Calculated properties

TaZn7 (Fm-3m) / WC / density of states within about 0.2 eV of the Fermi energy 0.292 states/eV per atom
CuSO4 (C2/c) / PBEsol / average volume per atom 13.0 A^3/atom [experiment: CuSO4 (Pnma): volume 11.27 Å³/atom (100 K, diffraction)]
CuIn3Rh (I4mm, #107) / PBEsol / computed band-gap energy 0.00 eV
C3H12GaN (R3m, #160), at 4 GPa / HSE06+D3 / computed direct gap Eg,dir 6.953 eV
KTlCdSnS4 (I222) / PBEsol+D3 / average volume per atom 24.0 A^3/atom
Co2NiPt2 (Imm2, #44) / r2SCAN / density of states within about 0.2 eV of the Fermi energy 0.927 states/eV per atom / near-EF spin polarization -68.65 % / largest local spin magnetic moment μ_spin 2.029 Bohr magnetons
InLaS2 (R-3m, #166), ε_biax = +3% in the (0001) plane / r2SCAN / average volume per atom 29.9 A^3/atom
Cr2Ir3Cu (P4/mmm) / LDA / computed band-gap energy 0.00 eV
GaNi3 (I4/mmm, #139) / PBEsol+DMFT / maximum long-time d-shell magnetic moment in the paramagnetic phase 0.215 Bohr magnetons / max. instantaneous d moment 1.019 Bohr magnetons / quasiparticle mass enhancement factor m*/mb 1.696
indium monobismuthide (P-6m2, #187), -2% uniaxial deformation along [0001] / rev-vdW-DF2 / mean Fermi speed 9.368 10⁵ m/s
TiMoAs (P-62m) / PBEsol / formation energy -0.66 eV/atom
scheelite-type SrMoO4 (I41/a) / r2SCAN+rVV10 / ρ 4.768 g/cm³ / average distance from each atom to its closest neighbor 1.905 Å / unit-cell parameter a 5.385 Å / c lattice constant 11.89 Å / average distance from the Sr site to its 4 nearest neighbors 2.563 Å [experiment: density 4.662 g/cm³ (scheelite), a = 5.38, c = 11.97 Å (scheelite type)]